Computed values

## 2H-niobium(IV) sulfide (P6₃/mmc), +6.75% shear strain between [1-100] and [0001]
rVV10 results
remark: without LO-TO splitting
ω_max(Γ): 386 1/cm
experimental value: unstrained NbS2 (3-layer polytype, R3m): highest zone-centre phonon = 450 cm⁻¹ (Raman spectroscopy)

## rutile zinc(II) fluoride (P4₂/mnm)
DFT (PBEsol) results
remark: without LO-TO splitting
ω_max(Γ): 506 1/cm
experimental value: highest zone-centre phonon = 522 cm⁻¹ (polarized Raman scattering at room temperature)

## Nb₂BaF₆ (P3̄1m)
DFT (PBEsol) results
ΔEf: -2.80 eV per atom

## In2AlGaN3As (Pm)
r2SCAN-L results
remark: doubtful: it includes the strain energy of another functional's geometry
ΔEf: -0.29 eV per atom

## AgPbP (R3m)
SOGGA results
remark: doubtful: the gap is so narrow that the bands may be inverted
harmonic average of the effective mass of holes over crystal directions: 0.247 m_e

## TiHf₂S₆ (P3̄m1), +2% biaxial strain in the (0001) plane, other dimensions held
HSE06+D3 results
average nearest-neighbor distance ⟨dNN⟩: 2.510 angstrom
shortest bond length from Ti to its first coordination sphere: 2.464 angstrom
longest Ti–neighbour distance in the first coordination sphere: 2.464 angstrom

## TiTe3 (P21/m)
HSE12 results
calculated VBM–CBM gap: 0.00 eV

## 2H-silver aluminium oxide, -1.5% biaxial strain in the (11-20) plane
DFT (PBEsol) results
average volume per atom: 10.7 Å3/atom
experimental value: unstrained AgAlO2 (P63/mmc): volume = 11.09 Å³/atom (diffraction)

## Tl₂MgBaCl₆ (R3̄)
r2SCAN meta-GGA results
harmonic average of the effective mass of holes over crystal directions: 2.005 m_e

## gallium orthotantalate (GaTaO₄) (C2/m)
AK13 results
mean clamped-ion dielectric constant: 3.816
static refractive index n(0) averaged over directions: 1.953

## Y2BiO2 (I4/mmm), -2.4% biaxial strain in the (100) plane
r2SCAN meta-GGA results
lowest optical-branch frequency at the BZ center (negative for an imaginary mode): 65.44 1/cm

## Zn₂InMo (P4/mmm)
DFT (PBEsol) results
lowest optical-branch frequency at the BZ center (negative for an imaginary mode): 24.39 1/cm

## IrTi₃Sc₂ (R3̄m)
SCAN+rVV10 results
calculated VBM–CBM gap: 0.00 eV

## InSc₆N₇ (I4/mmm)
DFT (PBEsol) results
remark: without LO-TO splitting
ω_max(Γ): 617 1/cm

## SnBa₃O (Pm3̄m), on the lattice of Sr3SnO
EV93 results
density of electronic states g(E) within roughly 0.2 eV on either side of the Fermi level: 0.117 states/eV per atom

## TaWGeSi₃ (Amm2)
r2SCAN+SOC results
average volume per atom: 14.3 Å3/atom

## dimagnesium silicide (Mg₂Si) (P4/nmm)
vdW-DF2 results
ΔEf: -0.03 eV per atom
experimental value: Mg2Si (Fm-3m): formation enthalpy = -67 kJ/mol

## La-326 (La₃Ni₂O₆) (I4/mmm)
vdW-DF-cx results
remark: doubtful: it includes the strain energy of another functional's geometry
ΔEf: -2.70 eV per atom

## Sn₇S₂Se₂Te₃ (R3̄m)
PET-OMat-S (machine-learned potential) results
average volume per atom: 29.0 Å3/atom

## cobaltous sulfide (CoS) (F4̄3m)
rev-vdW-DF2 results
density of electronic states g(E) within roughly 0.2 eV on either side of the Fermi level: 1.103 states/eV per atom
average band velocity magnitude at EF: 4.422 10⁵ m/s

## BaAuSn (P63/mmc), +1.5% biaxial strain in the (11-20) plane, other dimensions held
PBEsol+D3(BJ) results
density of electronic states g(E) within roughly 0.2 eV on either side of the Fermi level: 1.027 states/eV per atom

## Pt₃Ta (Pm3̄m)
DFT (PBEsol) results
density of electronic states g(E) within roughly 0.2 eV on either side of the Fermi level: 1.257 states/eV per atom
average band velocity magnitude at EF: 2.572 10⁵ m/s
Voigt–Reuss–Hill shear modulus: 81.49 GPa
modulus of elasticity (Hill average): 223.5 GPa
C11: 402.2 GPa
C12: 233.9 GPa

## Sn₂PbZnP₃Sb (P1)
r2SCAN meta-GGA results
longest Pb–neighbour distance in the first coordination sphere: 2.975 angstrom

## PbCd2SeTe2 (Cm), +1.5% uniaxial strain along [010]
r2SCAN meta-GGA results
remark: without LO-TO splitting
ω_max(Γ): 179 1/cm